Calculations on MgGa2 (P-62m, #189) with r2SCAN+SOC yield an atomic volume of 18.6 Å^3/atom. Experiment gives MgGa2 (P63/mmc) a volume of 19.01 Å³/atom (diffraction).